cubic Ir7Ga (No. 225) by DFT (PBEsol) → cell volume per atom 14.0 Å³/atom
orthorhombic YSeS (No. 71) by DFT (r2SCAN) → cell volume per atom 24.0 Å³/atom
tetragonal AgAu8 (No. 139) by DFT (r2SCAN) → cell volume per atom 17.5 Å³/atom
tetragonal ScHf3C3N (No. 107) by DFT (r2SCAN) → cell volume per atom 12.3 Å³/atom
AlMoO3 (P21/m) by r2SCAN+U → cell volume per atom 11.9 Å³/atom
tetragonal CaNi47Cu16 (No. 139) by DFT (r2SCAN) → cell volume per atom 10.9 Å³/atom
tetragonal CaGeN2 (No. 122) by r2SCANh → cell volume per atom 13.1 Å³/atom
Ca2CoRu3B4 (P-4m2) by DFT (r2SCAN) → cell volume per atom 14.8 Å³/atom
trigonal Cu2Zn (No. 164) by r2SCAN+D4 → cell volume per atom 12.0 Å³/atom
tetragonal Ni2PtSi (No. 140) by DFT (r2SCAN) → cell volume per atom 11.9 Å³/atom
monoclinic Ta8Sn (No. 12) by DFT (r2SCAN) → cell volume per atom 18.4 Å³/atom
Pd4Ge (P-1) by revTPSS → cell volume per atom 14.5 Å³/atom
Ta4Nb8O28BrF3 (Cmmm) by hybrid DFT (HSE06) → cell volume per atom 12.2 Å³/atom
rhombohedral CeSiO (No. 166) by DFT (r2SCAN) → cell volume per atom 18.6 Å³/atom
orthorhombic PbZn2GeN4 (No. 31) by hybrid DFT (HSE06) → cell volume per atom 12.8 Å³/atom
A15 Ti3Pd by DFT (r2SCAN) → cell volume per atom 16.1 Å³/atom
hexagonal CeBr2 (No. 194) by r2SCAN+rVV10 → cell volume per atom 32.9 Å³/atom
monoclinic rubidium tellurite (No. 12) by DFT (r2SCAN) → cell volume per atom 23.4 Å³/atom [measured: volume 22.73 Å³/atom (diffraction)]
BaPr2PdO5 (P4/mbm) by DFT (r2SCAN) → cell volume per atom 15.3 Å³/atom [measured: volume 15.03 Å³/atom (diffraction)]
triclinic Be16Ge8Si8P31N (No. 1) by r2SCANh → cell volume per atom 16.7 Å³/atom
monoclinic Ti3ON (No. 12) by DFT (r2SCAN) → cell volume per atom 11.2 Å³/atom
rhombohedral Mg4HgS5 (No. 160) by r2SCAN+rVV10 → cell volume per atom 23.0 Å³/atom
La3CuSi2 (Pnma), no spin by r2SCAN+rVV10 → cell volume per atom 25.3 Å³/atom
Hf2InC MAX phase (P63/mmc) by r2SCAN+rVV10 → cell volume per atom 17.4 Å³/atom